We ran PBEsol on monoclinic Sc3AsTe2 [C2/c, #15] and found that its average volume per atom is 23 Å³ per atom. We ran HSE06 on tetragonal BPSe4 [I-4, #82] and found that its average volume per atom is 23 Å³ per atom. We ran r2SCAN on tetragonal MgCuAgI4 [I-4, #82] and found that its average volume per atom is 35 Å³ per atom. We ran PBEsol on monoclinic La4N2O3 [C2/m, #12] and found that its average volume per atom is 19 Å³ per atom. When orthorhombic La3Ni2Ge2 [Immm, #71] is calculated with PET-OMat-S (machine-learned potential), the average volume per atom is 24 Å³ per atom. We ran PET-OMat-S (machine-learned potential) on orthorhombic ZrTiNi2InSb [Fdd2, #43] and found that its average volume per atom is 18 Å³ per atom. When triclinic In3TeSeS2 [P-1, #2] is calculated with r2SCAN, the average volume per atom is 25 Å³ per atom. We ran PET-OMat-S (machine-learned potential) on Sr3Al2Si2 [Immm] and found that its average volume per atom is 28 Å³ per atom. When Sr3Al2Si2 (Immm) is measured, the volume is 26.64 Å³/atom (diffraction). We ran r2SCAN on orthorhombic In2PSb [Amm2, #38] and found that its average volume per atom is 25 Å³ per atom. When triclinic Pt6Al7InSi [P1, #1] is calculated with r2SCAN, the average volume per atom is 16 Å³ per atom. When orthorhombic AuAg4In [Cmmm, #65] is calculated with PET-OMat-S (machine-learned potential), the average volume per atom is 19 Å³ per atom. When tetragonal YbCuAs2 [P4/nmm, #129] is calculated with r2SCAN, the average volume per atom is 18 Å³ per atom. In experiments on it, the volume is 17.98 Å³/atom (diffraction). We ran PET-OMat-S (machine-learned potential) on orthorhombic TaVFe [Imma, #74] and found that its average volume per atom is 14 Å³ per atom. We ran r2SCAN+D3(BJ)-ATM on tetragonal SrPd2ZnAl [I-4m2, #119] and found that its average volume per atom is 20 Å³ per atom. We ran r2SCAN on rhombohedral Mg4Cu2Zn [R-3m, #166] and found that its average volume per atom is 17 Å³ per atom. When tetragonal MgHg2Zn2Te5 [I-4m2, #119] is calculated with HSE06, the average volume per atom is 32 Å³ per atom. When orthorhombic NbCoPtAl [F222, #22] is calculated with PBEsol, the average volume per atom is 14 Å³ per atom. When ZnSiN2 [I-42d] is calculated with HSE06, the average volume per atom is 10 Å³ per atom. We ran r2SCAN on triclinic MgZn5Ge3O12 [P1, #1] and found that its average volume per atom is 13 Å³ per atom. When orthorhombic Mo3WPt8 [Immm, #71] is calculated with PBEsol, the average volume per atom is 15 Å³ per atom. When monoclinic SrCaSb2O2Se3 [Cm, #8] is calculated with SevenNet-l3i5 (machine-learned potential), the average volume per atom is 24 Å³ per atom. When trigonal Sr3SeS2 [P-3m1, #164] is calculated with r2SCAN, the average volume per atom is 29 Å³ per atom. When monoclinic Cu2CoRhAl7 [C2, #5] is calculated with PBEsol, the average volume per atom is 14 Å³ per atom. We ran PBEsol on rhombohedral Pd3AuBi2Sb6 [R-3, #148] and found that its average volume per atom is 24 Å³ per atom.